tetragonal Pb₂AlTaO₆ (space group P4/mmm) / SevenNet-l3i5+D3(BJ) (machine-learned potential) / lowest optical phonon at the zone centre (negative if imaginary) 45.25 cm⁻¹
rhombohedral NbMo₄ (space group R3̄m) / DFT (PBE) / formation energy 0.33 eV per atom
NbMn2 (space group P63/mmc) / r2SCAN meta-GGA (remark: doubtful: it includes the strain energy of another functional's geometry) / formation energy 0.16 eV per atom; vs experiment: formation enthalpy = -45.04 kJ/mol, or -0.1556 eV/atom (C14 Laves, MgZn2-type, 298 K, drop isoperibolic calorimetry in Ni bath)
monoclinic MgZn₂Te₃ (space group Cm), +3% uniaxial strain along [100] / r2SCAN meta-GGA / energy relative to the unstrained cell 4.500 meV/atom / uniaxial stress, positive in tension 1.590 GPa
MoReSe4, sheet, +3% biaxial strain in its plane / revPBE / density of states within about 0.2 eV of the Fermi level 0.558 states/eV per atom
Al2SeS, sheet, on the lattice of Ga2SeS / DFT (PBEsol) / ionization energy 6.00 eV
cubic CdF₂, at 4 GPa / DFT (PBE) / hole mass (harmonic mean over directions) 2.763 m_e
tetragonal Co₂SiGe (space group P4/mmm), +2% uniaxial strain along [110] / DFT (PBEsol) / lattice constant a 4.020 Å / lattice constant c 2.791 Å / density 8.054 g/cm³ / mean distance to the nearest neighbour 2.447 Å / shortest distance from Co to its first shell of neighbours 2.447 Å / longest distance from Co to its first shell of neighbours 2.447 Å
trigonal Li₂CaMgP₂O₈ (space group P3̄) / DFT (PBE) (remark: without LO-TO splitting) / highest zone-center phonon 1072 cm⁻¹
rhombohedral MgZnO₂ (space group R3m), +1.2% biaxial strain in the (0001) plane / r2SCAN+D3(BJ)-ATM / lowest optical phonon at the zone centre (negative if imaginary) 124.4 cm⁻¹ / mean electronic relative permittivity 3.493 / long-wavelength refractive index (mean over directions) 1.869 / birefringence (extraordinary less ordinary index) -0.039
WMoO6, sheet / DFT (PBEsol) (remark: doubtful) / ionization energy 8.77 eV
monoclinic MgPb₃S₂Se₂ (space group Cm) / DFT (PBEsol) / mean distance from the Pb site to its 4 nearest neighbours 2.953 Å